Simulation summary

At the rev-vdW-DF2 level, CuFeSe<sub>2</sub> (P-42m, tetragonal) shows an atomic volume of 20.4 A^3/atom. When CuFeSe2 (P-42c) is measured, the volume is 21.12 Å³/atom (diffraction).
According to HSE06+D3, Ba<sub>3</sub>V<sub>4</sub>O<sub>13</sub> (C2/c, monoclinic) has a theoretical smallest direct band-gap energy E<sub>g</sub>,dir of 4.78 eV.
According to MS2, Nb<sub>4</sub>AlC<sub>3</sub> (P6<sub>3</sub>/mmc, hexagonal) has a cell parameter a of 3.133 Å and a lattice constant c of 24.208 Å. In experiments on it, a = 3.123, c = 24.109 Å (413 MAX phase).
At the BEEF-vdW level, K<sub>2</sub>CuGa<sub>3</sub>Se<sub>6</sub> (C2/c, monoclinic) shows an atomic volume of 28.0 A^3/atom. In the lab, K2CuGa3Se6 (C2/c) shows a volume of 26.18 Å³/atom (293 K, diffraction).
According to rev-vdW-DF2, tetragonal YPO<sub>4</sub> has a theoretical electronic band gap of 5.94 eV. When it is measured, the band gap is 8.1 eV.
According to vdW-DF2, full-Heusler Ru<sub>2</sub>TiGe has a formation energy per atom of -0.52 eV/atom.
At the AM05 level, Li<sub>2</sub>B<sub>4</sub>O<sub>7</sub> (I4<sub>1</sub>cd, tetragonal) shows an orientation-averaged shear modulus G of 41.3 GPa, an aggregate Young's modulus of 90.6 GPa, an orientation-averaged Poisson's ratio of 0.0986, an elastic tensor component C<sub>11</sub> of 119 GPa, an elastic tensor component C<sub>12</sub> of 5.8 GPa and an elastic tensor component C<sub>13</sub> of 22.3 GPa. Experimentally, it has a C11 of 127.6 GPa (single crystal, 298 K, plate resonance), a C12 of 1.5 GPa (tetragonal) and a C13 of 31.9 GPa.
At the r2SCAN+D3 level, K<sub>2</sub>AgVS<sub>4</sub> (Fddd, orthorhombic) shows an atomic volume of 25.2 A^3/atom. When it is measured, the volume is 26.18 Å³/atom (diffraction).
According to revTPSS, cubic antiperovskite MgNi<sub>3</sub>C has a longitudinal sound velocity of 6.51 km s⁻¹, a transverse sound velocity v<sub>t</sub> of 3.12 km s⁻¹ and a T<sub>Debye</sub> of 460 K. In the lab, it shows a Debye temperature of 287 K (cubic antiperovskite, ceramic, calorimetric, specific heat at 8 T).
At the revTPSS level, CTGS (Ca<sub>3</sub>Ga<sub>3</sub>TaSi<sub>2</sub>O<sub>14</sub>) shows a theoretical electronic band gap of 4.09 eV.
At the vdW-DF-cx level, cubic BAs (F-43m) shows a formation energy per atom of -0.06 eV/atom.
At the mTASK level, La<sub>10</sub>OSe<sub>14</sub> (I4<sub>1</sub>/acd, tetragonal) (on the r2SCAN+rVV10 structure) shows a theoretical smallest direct band-gap energy E<sub>g</sub>,dir of 2.74 eV.